First-principles data

TaNbN2 (P321) by PBEsol → lattice constant a 5.189 Å, lattice constant c 5.782 Å, density 11.15 g/cm³, mean distance to the nearest neighbour 2.075 Å, mean distance from Nb to its 3 nearest neighbours 2.114 Å
gamma-TiAl (P4/mmm) by AM05 (remark: doubtful: it includes the strain energy of another functional's geometry) → formation energy -0.41 eV/atom; vs expt.: formation enthalpy -72.7 kJ/mol, or -0.377 eV per atom
cubic strontium titanium oxide, K substituting for Sr, 1-in-7 replacement by SevenNet-0 (machine-learned potential) → substitution energy 3.75 eV
CuAu-ordered AsGa2Sb (P-4m2) by MACE-MPA-0 (machine-learned potential) → shear modulus (Hill average) 27.45 GPa, Young's modulus (Hill average) 69.79 GPa, energy of mixing from GaSb and GaAs in the F-43m structure 24.44 meV/atom, Poisson's ratio (Hill average) 0.271, longitudinal speed of sound in a polycrystal 4.093 km/s, transverse speed of sound in a polycrystal 2.293 km/s
LiAlSi (P4/nmm) by PBEsol → calculated band gap 0.00 eV
(10-10)-oriented 2H-gallium(III) antimonide surface, 3.7 Å slab by PBE+D3(BJ) (remark: doubtful: it includes the strain energy of another functional's geometry) → surface energy 0.55 J/m2
Hf3S8Zr (P2/m) by HSE06 → calculated band gap 1.55 eV
(11-20)-oriented Cd5STe4 surface (R3m), 4.6 Å slab by PBE → calculated band gap 1.97 eV
(11-20)-oriented PdRuSi4 surface (R-3m), 6.0 Å slab by PBEsol → mean distance to the nearest neighbour 2.400 Å, distance between the film's outermost nuclei 4.075 Å, shortest distance between two atoms 2.360 Å
B2C4ScZr3 (Amm2) by LAK → density of states within about 0.4 eV of the Fermi level 0.249 states/eV per atom
HfO2 (P42/nmc), (100) surface, 5.4 Å film by LDA (remark: doubtful: it includes the strain energy of another functional's geometry) → surface energy 2.34 J/m2
WC-type niobium mononitride (P-6m2), neutral H interstitial, -0.8% biaxial (0001) strain, 36-atom supercell, N-rich conditions by vdW-DF-C09 (remark: doubtful: it includes the strain energy of another functional's geometry) → formation energy 0.64 eV